First-principles data

* Ba2 Bi1 In1 Se5 in Cmc2₁, no. 36: PBE+D3 calculated band gap 1.03 eV [measured: band gap = 1.4 eV]
* Ge1 In2 Na2 Se6 in Cc, no. 9: GGA-PBE calculated band gap 1.41 eV [measured: band gap = 2.47 eV (powder, UV-vis-NIR diffuse reflectance)]
* Ag2 K1 S4 Sb1 in I4̄2m, no. 121: r2SCAN0 calculated band gap 2.50 eV
* BeAl2O4 in Pnma, on the r2SCAN structure: LAK calculated band gap 7.69 eV [measured: band gap = 9.0 eV (single crystal, 300 K, estimate from VUV reflection and luminescence excitation spectra)]
* In1 Na1 Te2 in I4/mcm, no. 140, at the r2SCAN+rVV10 geometry: G₀W₀@r2SCAN calculated band gap 1.68 eV
* GdAlO3 perovskite in Pnma: HSE calculated band gap 6.92 eV [measured: optical gap = 7.08 eV (host exciton energy)]
* orthorhombic ZnGeN2 in Pna21, on the r2SCAN structure: LC-ωPBE calculated band gap 8.58 eV [measured: band gap = 3.2 eV (powder, diffuse reflectance at room temperature)]
* TmFeO3 in Pnma: HSE06+D3 (remark: 4f levels left out) calculated band gap 3.65 eV